Calculated properties

compound & symmetry & method & result & observed \\
\hline
orthorhombic I3 Pb1 Tl1 & Cmcm & BEEF-vdW & lattice constant a 4.762 Å; lattice constant b 15.704 Å; lattice constant c 12.207 Å & a = 4.622, b = 14.871, c = 11.814 Å (295 K, powder X-ray diffraction, on the paper's own axes) \\
rhombohedral In2 S5 Zn2 & R3m & DFT-r2SCAN & lattice constant a 3.882 Å; lattice constant c 45.786 Å & a = 3.85, c = 46.27 Å (IIIa, 300 K) \\
monoclinic C1 Cs2 O3 & P2$_{1}$/c & r²SCANh & lattice constant a 6.096 Å; lattice constant b 10.086 Å; lattice constant c 8.300 Å; cell angle β 97.10 degrees & - \\
MoPt & Pmma & DFT-r2SCAN & lattice constant a 4.476 Å; lattice constant b 2.729 Å; lattice constant c 4.952 Å & a = 4.475, b = 2.729, c = 4.914 Å (on the paper's own axes) \\
cubic Cs2 I6 Sn1 & Fm$\bar{3}$m & r²SCAN+rVV10 & lattice constant a 11.613 Å & a = 11.628 Å (cubic, powder, 298 K, XRD Rietveld refinement) \\
monoclinic H3 O4 P1 & P2$_{1}$/c & r²SCAN+D3 & lattice constant a 5.661 Å; lattice constant b 4.758 Å; lattice constant c 11.397 Å; cell angle β 94.84 degrees & - \\
cubic Laves phase NbCo$_{2}$ & - & r²SCAN+D3 & lattice constant a 6.745 Å & a = 6.74 Å (Cu2Mg type (C15)) \\
chalcopyrite CdGeP$_{2}$ & - & r²SCAN+D4 & lattice constant a 5.739 Å; lattice constant c 10.790 Å & a = 5.741, c = 10.775 Å (chalcopyrite, 298 K) \\
triclinic B2 Fe2 O5 & P$\bar{1}$ & BEEF-vdW & lattice constant a 3.356 Å; lattice constant b 6.154 Å; lattice constant c 9.461 Å; cell angle α 103.89 degrees; cell angle β 91.48 degrees; cell angle γ 91.88 degrees & a = 3.231, b = 6.157, c = 9.355 Å (single crystal, single-crystal diffraction, on the paper's own axes) \\
hexagonal Al1 Sc2 & P6$_{3}$/mmc & RPBE & lattice constant a 4.944 Å; lattice constant c 6.230 Å & a = 4.888, c = 6.166 Å (Ni2In type, powder, X-ray diffraction) \\
mullite-type Bi$_{2}$Fe$_{4}$O$_{9}$ & - & revPBE & lattice constant a 8.158 Å; lattice constant b 8.675 Å; lattice constant c 6.116 Å & a = 7.975, b = 8.441, c = 6.004 Å (orthorhombic Pbam, 200 K, neutron powder diffraction, on the paper's own axes) \\
ilmenite FeTiO3 & R-3 & vdW-DF-cx & lattice constant a 5.037 Å; lattice constant c 13.888 Å & a = 5.093, c = 14.055 Å (ilmenite, 298 K, X-ray diffraction) \\
orthorhombic Cr1 O3 Sm1 & Pnma & optB88-vdW & lattice constant a 5.558 Å; lattice constant b 7.656 Å; lattice constant c 5.352 Å & a = 5.482, b = 7.632, c = 5.363 Å (orthorhombic perovskite, Pnma setting, powder XRD, on the paper's own axes) \\
cubic BP & - & MS2 & lattice constant a 4.523 Å & a = 4.538 Å (sphalerite, 298 K, low-temperature form) \\
tetragonal S1 Si1 Zr1 & P4/nmm & OFR2 & lattice constant a 3.542 Å; lattice constant c 8.066 Å & a = 3.545, c = 8.058 Å (tetragonal PbFCl type, single crystal, 293 K, single-crystal X-ray diffraction) \\
B2 RuGa & - & r²SCANh & lattice constant a 2.990 Å & a = 3.01 Å (diffraction) \\